DFT results

Calculations on hexagonal BaLiP (space group P-6m2) with hybrid DFT (HSE06) yield a theoretical E_gap of 1.4 eV.
Calculations on orthorhombic CrLi3H2O2 (space group Cmmm) with PBE0 yield a theoretical E_gap of 5.0 eV.
Calculations on trigonal CoRbGe2O6 (space group P-31m) with hybrid DFT (HSE06) yield a theoretical E_gap of 4.8 eV.
Calculations on ZnFe2(AsO4)2(OH)2 (space group P21/c) with r2SCAN+U yield a theoretical E_gap of 3.0 eV.
Calculations on zinc metasilicate ilmenite with r2SCANh yield a theoretical E_gap of 5.8 eV.
Calculations on LaRu2As2 (space group I4/mmm) with DFT (PBE) yield a theoretical E_gap of 0.0 eV. In experiments on it, the band gap is 0 eV (a metal, no gap).
With hybrid DFT (HSE06), we obtain for trigonal Cu3KO2 (space group P-3m1) a theoretical E_gap of 2.7 eV.
With r2SCAN0, we obtain for rhombohedral AlAcF6 (space group R-3m) a theoretical E_gap of 11.4 eV.
Calculations on monoclinic HgCsI3 (space group P21/c) with r2SCAN+rVV10 yield a theoretical E_gap of 2.2 eV.
Calculations on Y2NiSi3 (space group P6/mmm) with DFT (r2SCAN) yield a theoretical E_gap of 0.0 eV.
Calculations on cubic HfPbF6 (space group Fm-3m) with DFT (r2SCAN) yield a theoretical E_gap of 6.2 eV.
Calculations on cubic CoAsS (cobalt sulfarsenide) (space group P213) with DFT (r2SCAN) yield a theoretical E_gap of 1.1 eV. Measurements on CoAsS (cobaltite, Pca21) find a band gap of 0.5 eV.
With optB86b-vdW, we obtain for hexagonal LaCl2F (space group P63/mmc) a theoretical E_gap of 3.9 eV.
Calculations on tetragonal MoRb2Cl4 (space group P4/mmm) with r2SCAN+U+rVV10 yield a theoretical E_gap of 3.5 eV.
With hybrid DFT (HSE06), we obtain for monoclinic GeAs4Te7 (space group C2/m) a theoretical E_gap of 0.2 eV.
With r2SCAN+U, we obtain for orthorhombic FeHgF5 (space group Immm) a theoretical E_gap of 2.7 eV.
With hybrid DFT (HSE06), we obtain for tetragonal CuI (copper(I) iodide) (space group P4/nmm) a theoretical E_gap of 2.9 eV. Experiment gives CuI (zincblende, F-43m) a band gap of 3.1 eV.
With hybrid DFT (HSE06), we obtain for orthorhombic AuCsSe (space group Cmcm) a theoretical E_gap of 2.6 eV.
Calculations on CsBaNpZrO6 (space group P4/nmm) with DFT (r2SCAN) yield a theoretical E_gap of 0.7 eV.
With DFT (r2SCAN), we obtain for tetragonal CoNb2B2 (space group P4/mbm) a theoretical E_gap of 0.0 eV.
Calculations on TlCu3Te2 (space group C2/m) with hybrid DFT (HSE06) yield a theoretical E_gap of 0.4 eV.
Calculations on NaHfTaWO8 (space group I-4) with DD-r2SCANH with spin-orbit coupling yield a theoretical E_gap of 5.8 eV.
Calculations on monoclinic PF3NH3 (space group Cm) with r2SCAN+D4 yield a theoretical E_gap of 5.2 eV.
Calculations on tetragonal SnCaSe2 (space group P4/mmm) with hybrid DFT (HSE06) yield a theoretical E_gap of 0.0 eV.
Calculations on ErCl3 (space group C2/m) with hybrid DFT (HSE06) (remark: 4f levels left out) yield a theoretical E_gap of 6.0 eV.
Calculations on tetragonal HgPbF4 (space group I41/amd) (start: r²SCAN) with GW (G₀W₀@r2SCAN) yield a theoretical E_gap of 4.8 eV.
With DFT (PBE), we obtain for rhombohedral Rh7Mn5Te2 (space group R-3m) a theoretical E_gap of 0.0 eV.
With DFT (r2SCAN), we obtain for tetragonal NiCsO2 (space group I-42d) a theoretical E_gap of 1.1 eV.
With r2SCAN+rVV10, we obtain for cubic BiNa2Cs (space group Fm-3m) a theoretical E_gap of 0.7 eV.
With DFT (r2SCAN), we obtain for tetragonal HfMgLi2S4 (space group I-4m2) a theoretical E_gap of 1.2 eV.
With DFT (r2SCAN), we obtain for tetragonal YPd2B2C (yttrium palladium borocarbide) (space group I4/mmm) a theoretical E_gap of 0.0 eV. In the lab, it shows a band gap of 0 eV (a metal, no gap).
Calculations on β-lithium aluminum hydride with hybrid DFT (HSE06) yield a theoretical E_gap of 5.1 eV.